Calculated properties

| formula | space group | system | theory | remark | result | measured |
|---|---|---|---|---|---|---|
| w-BN | P63mc | -3% biaxial strain in the (0001) plane | GW (G₀W₀@PBE) | - | computed smallest valence-to-conduction band gap at the same k-point 9.970 eV | BN (hexagonal (layered), P63/mmc): smallest direct gap = 6.42 eV (film, 300 K, photocurrent excitation spectroscopy) |
| In5P4As | R3m | - | PET-MAD-S 1.6 (machine-learned potential) | - | lowest q = 0 optical phonon frequency ν_opt (minus sign if imaginary) 35.24 cm⁻¹ | - |
| Ce1 Ir1 K1 O4 | I4mm | - | SevenNet-l3i5 (machine-learned potential) | - | lowest q = 0 optical phonon frequency ν_opt (minus sign if imaginary) -89.45 cm⁻¹ | - |
| Al4 Ga1 In1 P6 | C222 | +1.5% uniaxial strain along [010] | PBE+D3(BJ) | doubtful | electron effective mass 0.37 mₑ | - |
| C1 Ga2 S1 | P3m1 | +1% biaxial strain in the (0001) plane | PBE | - | total energy per atom referenced to zero strain 2.302 meV per atom; average in-plane normal stress (+ tensile, − compressive) 2.385 GPa | - |
| Sr2TiSnO6 | P4/mmm | at 8 GPa | PBE | - | V/N 12.5 Å3/atom | - |
| Cu1 Ga1 S1 Te1 | Pmm2 | - | PBEsol | - | computed E_gap 0.00 eV | - |
| Al2 As2 In1 P1 | Imm2 | - | PBE+D4 | - | electron effective mass 0.09 mₑ | - |
| Ge1 Ni3 Ru1 Si3 | Pm | - | MACE-MPA-0 (machine-learned potential) | - | bulk modulus B0 164 GPa | - |
| V2GeO4F2 | Pnma | -1% biaxial strain in the (100) plane | HSE06 | - | net magnetic moment μ 0.44 μ_B/atom | - |
| As | Pm-3m | - | r2SCAN | doubtful | mean Fermi velocity ⟨vF⟩ 16.43 10⁵ m/s | - |
| Br1 Ni2 P1 | R3m | on the lattice of Cu2PBr | PBE | - | average distance from each atom to its closest neighbor 2.245 angstrom; average first-shell bond length around the Ni site 2.341 angstrom | - |
| Mg1 O2 Zn1 | P3m1 | P3m1 order with 17% unlike pairs | PBE | - | ΔHf -2.08 eV/atom | - |
| spinel Sn3N4 | Fd-3m | - | r2SCAN+D3(BJ)+SOC | - | relative energy vs. the P63/m polymorph -158.2 meV per atom | - |
| Zr2SiGe | Immm | - | r2SCAN | - | mass density 6.234 g/cm³; average distance from each atom to its closest neighbor 2.732 angstrom; cell parameter a 3.949 angstrom; lattice parameter b 5.036 angstrom; c 7.586 angstrom; average distance from the Zr site to its 12 nearest neighbors 3.030 angstrom | - |
| B2 YZn | Pm-3m | - | r2SCAN | - | density of electronic states g(E) within roughly 0.2 eV on either side of the Fermi level 0.899 states/eV per atom; mean Fermi velocity ⟨vF⟩ 3.889 10⁵ m/s | - |
| monoclinic Ga2O3 | - | +3% uniaxial strain along [010] | PBE | - | cell parameter a 12.27 angstrom; lattice parameter b 3.180 angstrom; c 5.892 angstrom; mass density 5.583 g/cm³; average distance from each atom to its closest neighbor 1.890 angstrom; distance from gallium to the closest atom in its first coordination shell 1.860 angstrom | Ga2O3 (monoclinic beta, C2/m): a = 12.219, b = 3.04, c = 5.805 Å (ceramic, powder XRD, on the paper's own axes); unstrained Ga2O3 (β, C2/m): density = 5.88 g/cm³ (X-ray density) |
| hexagonal WSi2 | - | - | PBE | - | bulk modulus B0 220 GPa | WSi2 (I4/mmm): bulk modulus = 222 GPa |
| Ag1 Co1 Cu1 Sn1 | R3m | - | PBEsol | - | mass density 9.730 g/cm³; average distance from each atom to its closest neighbor 2.578 angstrom; cell parameter a 4.316 angstrom; c 22.16 angstrom; average distance from the Co site to its 14 nearest neighbors 2.816 angstrom | - |
| rorisite (CaFCl) | P4/nmm | - | SevenNet-l3i5 (machine-learned potential) | - | Hill shear modulus 21.82 GPa; VRH-averaged elastic modulus E 56.28 GPa; single-crystal elastic constant C11 95.79 GPa; single-crystal elastic constant C12 32.49 GPa; single-crystal elastic constant C13 37.48 GPa; single-crystal elastic constant C33 39.75 GPa | - |
| Ge1 O8 Pb2 Si1 | Cmm2 | - | SevenNet-l3i5 (machine-learned potential) | - | V/N 11.6 Å3/atom | - |
| As2 F12 K1 Rb1 | P-1 | -0.8% biaxial strain in the (001) plane | PBEsol | - | total energy per atom referenced to zero strain 0.110 meV per atom; average in-plane normal stress (+ tensile, − compressive) -0.196 GPa | - |
| Al5 Ti2 W1 | Pmm2 | - | PBEsol | - | cell parameter a 3.833 angstrom; lattice parameter b 4.049 angstrom; c 7.929 angstrom; mass density 5.592 g/cm³; average distance from each atom to its closest neighbor 2.701 angstrom; distance from aluminum to the closest atom in its first coordination shell 2.667 angstrom | - |
| Pd1 Pt3 S3 Te1 | Pm | - | PBEsol | - | lowest q = 0 optical phonon frequency ν_opt (minus sign if imaginary) 27.33 cm⁻¹ | - |